Na4Br3Cl (Pm-3m) (+2% biaxial strain in the (001) plane) was studied in MACE-MPA-0 (machine-learned potential), where its average volume per atom equals 27.5 Å³/atom.

GaAlNAs (R3m) was studied in DFT-PBE, where its E_form equals -0.20 eV per atom.

NbTaN2 (P-6, hexagonal) was studied in PW91 (remark: doubtful), where its average DOS within approximately ±0.4 eV of the Fermi level equals 0.140 states/eV per atom.

TaNbC2 (P4/mmm) was studied in DFT (LDA), where its average volume per atom equals 10.7 Å³/atom.

Sn2Cu2AuAg3 (Amm2, orthorhombic) (under biaxial strain of -0.75% in the (001) plane) was studied in PBE+D3(BJ), where its average DOS within approximately ±0.2 eV of the Fermi level equals 0.265 states/eV per atom.

rock-salt zirconium carbide (Fm-3m, cubic) was studied in rSCAN, where its average DOS within approximately ±0.2 eV of the Fermi level equals 0.135 states/eV per atom.

Within DFT-PBEsol, delta-hafnium dihydride is found to have an E_form of -0.58 eV per atom. Experiment gives HfH2 (I4/mmm) a formation enthalpy of -132.7 kJ/mol, or -0.4583 eV/atom.

Within DFT-PBE, HfNiSi2 (Pmn21) is found to have an average volume per atom of 14.2 Å³/atom.

SiGe5N8 (Pm, monoclinic) (+0.75% strain applied along the [001] axis) was studied in mBJ (remark: doubtful), where its directionally averaged hole effective mass (harmonic mean) equals 5.629 m_0.

In8Te2Se5S (Pm, monoclinic) was studied in MACE-MPA-0+D3(BJ) (machine-learned potential) (remark: without LO-TO splitting), where its highest Γ-point phonon frequency equals 254 cm-1.

Within HSEsol, Mg2AsCl (R3m) (+0.75% uniaxial strain along [0001]) is found to have a computed Eg (direct) of 0.539 eV.

Within DFT-HSE06, InGaN2 (C2/m, monoclinic) (lattice parameters set to ScInN2 values) is found to have a computed Eg of 1.07 eV. Measurements on In0.5Ga0.5N (alloy, wurtzite, P63mc) find a band gap of 1.75 eV (film, 295 K, optical absorption).

rock-salt tantalum carbide (under biaxial strain of -2.4% in the (001) plane) was studied in DFT-PBE, where its average volume per atom equals 10.8 Å³/atom. When unstrained TaC (Fm-3m) is measured, the volume is 11.04 Å³/atom (diffraction).

A free-standing 2D crystal of SnGeBi4Te8 (uniaxial ΔL/L0 = +1% along the in-plane direction orthogonal to a shortest lattice vector) was studied in DFT-PBEsol, where its transverse in-plane strain ε_trans equals -0.235 %.

Within MACE-MPA-0 (machine-learned potential), Zn3CdS4 (Pm, monoclinic) is found to have an average volume per atom of 21.6 Å³/atom.

Mn2Cd2SeTe3 (P3m1, trigonal) (+1% strain applied along the [1-100] axis) was studied in PET-OMat-S (machine-learned potential), where its average volume per atom equals 25.6 Å³/atom.